Calculated properties

In the lab, ZnTe (F-43m) shows a band gap of 2.26 eV (bulk). Calculations on cubic ZnTe with HSE06@PBE yield a calculated E_gap of 2.25 eV.
With PBEsol, we obtain for SrMg2As2 (P-3m1) (on the lattice of SrCd2As2) an avg. NN distance r_NN of 2.791 Å and a mean bond length between the Mg site and its 4 nearest neighbours of 2.697 Å.
In experiments on BAs (F-43m) at ambient pressure, the smallest direct gap is 4.12 eV (298 K, ellipsometry). Calculations on cubic BAs (external pressure of 12 GPa) with PBEsol yield a calculated direct band gap of 3.357 eV.
Calculations on CsCl-type CdAg (constrained to the MgAg lattice) with PBEsol yield an avg. NN distance r_NN of 2.842 Å and a mean bond length between the Cd site and its 8 nearest neighbours of 2.842 Å.
Experiment gives unstrained AlAs (F-43m) a volume of 22.67 Å³/atom (diffraction). With LDA, we obtain for zinc-blende AlAs (+1.5% [001] uniaxial strain) an average volume per atom of 22.4 A^3/atom.
Experimentally, LiPO3 (monoclinic, P2/c) has a formation enthalpy of -1254.8 kJ/mol (298 K). With PBEsol, we obtain for LiPO3 (R-3c, No. 167) a formation energy from the elements of -2.11 eV/atom.
Measurements on SrO (Fm-3m) find a shear modulus of 58.1 GPa (298 K), a Young's modulus of 143 GPa (cubic, polycrystal, 293 K, isotropic average from single-crystal data), a C11 of 173 GPa (NaCl type, single crystal, 298 K), a C12 of 43.5 GPa (cubic, single crystal, 300 K) and a C44 of 59 GPa (cubic, single crystal, 300 K). With LDA, we obtain for rock-salt SrO (Fm-3m) a G_H of 64.16 GPa, a VRH-averaged elastic modulus E of 159.9 GPa, an elastic stiffness constant C11 of 209.9 GPa, an elastic stiffness constant C12 of 52.26 GPa and an elastic stiffness constant C44 of 55.90 GPa.
Experiment gives KHF2 (I4/mcm) at ambient pressure a highest zone-centre phonon of 1450 cm⁻¹ (infrared absorption between 90 and 293 K). With PET-OMAD-S (machine-learned potential), we obtain for α-KHF2 (I4/mcm) (at 4 GPa) (remark: without LO-TO splitting) a highest optical phonon frequency at Γ of 1718 1/cm.